DFT (r2SCAN) run on Na2Li (P4/nmm) finished: cell volume per atom = 32.0 Å3/atom
DFT (r2SCAN) run on ordered Hf0.25Zr0.75C (Pm-3m, cubic) finished: cell volume per atom = 12.9 Å3/atom
r2SCAN+rVV10 run on ordered Ga0.5Al0.5Sb (R3m, rhombohedral) finished: cell volume per atom = 28.8 Å3/atom
DFT (r2SCAN) run on hcp iron (P6_3/mmc, hexagonal) finished: cell volume per atom = 12.2 Å3/atom [observed: Fe (Im-3m): volume = 11.64 Å³/atom (10 K, diffraction)]
DFT (r2SCAN) run on CaZn2Sb2 (P-3m1, trigonal) finished: cell volume per atom = 25.5 Å3/atom [observed: volume = 25.50 Å³/atom (diffraction)]
DFT (r2SCAN) run on Ca5B4SeO14 (P4/mnc, tetragonal) finished: cell volume per atom = 10.9 Å3/atom
DFT (r2SCAN) run on RuTaO4 (I4_1md, tetragonal) finished: cell volume per atom = 11.2 Å3/atom
DFT (r2SCAN) run on Ca3Si2P4 (P2_1/c, monoclinic) finished: cell volume per atom = 21.9 Å3/atom
DFT (r2SCAN) run on FePd10B3 (Fm-3m, cubic) finished: cell volume per atom = 13.3 Å3/atom
DFT (r2SCAN) run on PbCu2SeS2 (Cmc2_1, orthorhombic) finished: cell volume per atom = 22.2 Å3/atom
DFT (r2SCAN) run on Na2BeSe2 (Ibam) finished: cell volume per atom = 21.1 Å3/atom
DFT (r2SCAN) run on Ba3Nb2O7 (I4/mmm, tetragonal) finished: cell volume per atom = 15.1 Å3/atom